Computed values

r2SCAN meta-GGA run on monoclinic Ho2Al3Si2 (space group #12) finished: volume = 18.7 Å³ per atom; vs lab value: volume = 18.62 Å³/atom (diffraction)
r²SCAN+rVV10 run on orthorhombic Rb2TiTeSe2 (space group #63) finished: volume = 33.0 Å³ per atom
r2SCAN meta-GGA run on LaRhAu (space group Pmma) finished: volume = 23.6 Å³ per atom
r2SCAN meta-GGA run on orthorhombic PdSi2P3 (space group #44) finished: volume = 18.3 Å³ per atom
r²SCAN+rVV10 run on RbPoS3 (space group P-1) finished: volume = 29.4 Å³ per atom
r²SCAN+rVV10 run on monoclinic CoSb2Se4 (space group #12) finished: volume = 25.1 Å³ per atom
r²SCAN+rVV10 run on FrLaMnTe3 (space group Cmcm) finished: volume = 39.7 Å³ per atom
r2SCAN meta-GGA run on tetragonal CuAgZn5 (space group #123) finished: volume = 15.0 Å³ per atom
r2SCAN meta-GGA run on orthorhombic Y2NiGaGe5 (space group #38) finished: volume = 19.2 Å³ per atom
r2SCAN meta-GGA run on tetragonal Pd5TlP (space group #123) finished: volume = 15.9 Å³ per atom
r2SCAN meta-GGA run on orthorhombic Ni14PtCu (space group #38) finished: volume = 11.0 Å³ per atom
r²SCAN+rVV10 run on monoclinic Ag2SnTe2 (space group #15) finished: volume = 28.5 Å³ per atom
r2SCAN meta-GGA run on rhombohedral VFe2Ni (space group #166) finished: volume = 11.7 Å³ per atom
r2SCAN meta-GGA run on trigonal ordered Sr0.5Ca0.5AgZn (space group #164) finished: volume = 24.2 Å³ per atom
r²SCAN+rVV10 run on monoclinic K2Na3TlCl6 (space group #12) finished: volume = 26.0 Å³ per atom
r²SCAN+rVV10 run on trigonal CsTlSnBr6 (space group #149) finished: volume = 42.0 Å³ per atom
r2SCAN meta-GGA run on tetragonal Ba5Pd2Sn (space group #140) finished: volume = 37.9 Å³ per atom
r2SCAN meta-GGA run on trigonal BiFeIO6 (space group #163) finished: volume = 13.3 Å³ per atom
r²SCAN+U run on orthorhombic TlMgCrF6 (space group #46) finished: volume = 15.0 Å³ per atom
r2SCAN meta-GGA run on CaIr3Si7 (space group R-3c) finished: volume = 15.2 Å³ per atom
r2SCAN meta-GGA run on cubic TiNiRhAl (space group #216) finished: volume = 13.4 Å³ per atom
r2SCAN meta-GGA run on tetragonal Ti4CoBi2 (space group #140) finished: volume = 19.4 Å³ per atom
r²SCAN+rVV10 run on Rb2NaLiSe2 (space group Ibam) finished: volume = 28.2 Å³ per atom
r²SCAN+U run on hexagonal Sn5W8O22 (space group #176) finished: volume = 13.8 Å³ per atom
r2SCAN meta-GGA run on Zr2V6Sb9 (space group P4/nmm) finished: volume = 20.8 Å³ per atom
r2SCAN meta-GGA run on cubic Sr12Zn6Al (space group #204) finished: volume = 36.9 Å³ per atom
r2SCAN meta-GGA run on orthorhombic LaRhSe3 (space group #62) finished: volume = 22.3 Å³ per atom
r2SCAN meta-GGA run on tetragonal AgAu6Ga (space group #123) finished: volume = 17.3 Å³ per atom
r2SCAN meta-GGA run on monoclinic Tl2BaRuF8 (space group #10) finished: volume = 18.6 Å³ per atom
r²SCAN+U run on monoclinic LiY5Mo2O12 (space group #8) finished: volume = 12.8 Å³ per atom
r²SCAN+rVV10 run on monoclinic Ba8RhAu2 (space group #12) finished: volume = 49.3 Å³ per atom
r²SCAN+U run on PbVWO6 (space group C2) finished: volume = 13.7 Å³ per atom